Computed values

| crystal | space group | system | theory | remark | result | experiment |
|---|---|---|---|---|---|---|
| cubic perovskite FeO$_3$Sr | - | $\mathrm{Sn_{Fe}}$, 1 in 7 | r2SCAN+rVV10 | doubtful: it includes the strain energy of another functional's geometry | ΔE$_{sub}$ -0.4 eV | - |
| (010) Al$_2$AsGa$_2$Sb$_3$ surface | Cm | 8.5 Å film | HSE06 | - | calculated lowest direct bandgap 1.736 eV | - |
| PbSeSnTe | Pmm2 | $\mathrm{I_{Te}}$ (next to 4 Pb and 2 Sn), 1 in 8 | HSE06 | - | calculated E$_{LUMO}$ − E$_{HOMO}$ 0.000 eV | - |
| Al$_4$Au$_4$Ba$_3$ | I-42m | neutral $\mathrm{Au_{i}}$, 33-atom cell, from the pure elements | PET-OMAD-S (machine-learned potential) | - | defect formation enthalpy ΔH$_f$ 0.7 eV | - |
| Zr3Ni2Si4 | C2/m | neutral Si vacancy (3-fold site), 27-atom cell | PBEsol | - | density of states within about 0.4 eV of the Fermi energy 0.513 states/eV per atom | - |
| AgF$_{12}$Ta$_2$ | P-1 | 2D sheet, 2 layers | SOGGA | - | work function Φ 8.5 eV | - |
| M'-YTaO4 | P2/c | Na substituting for Ta, 25% Na | DD-r2SCANH | doubtful | calculated largest gap near E$_F$ 3.432 eV | undoped YTaO4 (P2/c): band gap 5.1 eV (powder, absorption edge and luminescence excitation) |
| SrLa2Bi9 | P4/mmm | Mg substituting for Bi (site 2 of 4), 1 in 18 | r²SCAN | - | c-axis lattice parameter 15.44 Å; average of the 12 shortest interatomic distances from the doping site 3.528 Å; volume change per atom -0.816 % | - |
| (100) Co$_4$GaMn$_3$ surface | I4/mmm | 6.0 Å film | HSEsol | - | magnetic moment 2.3 μ_B/atom | - |
| Cs2SnZn2Te4 | C2/m | (010) surface, 4.5 Å film | PBEsol | - | electron affinity χ 2.8 eV | - |
| Cl$_4$LiTl | C2/m | 2D sheet, 3 layers | LDA | - | ionization potential 8.0 eV | - |
| Cu$_2$MnRh$_5$ | I4/mmm | - | r²SCAN | doubtful; without LO-TO splitting | highest phonon wavenumber at q = 0 (without LO–TO splitting) 249 cm-1 | - |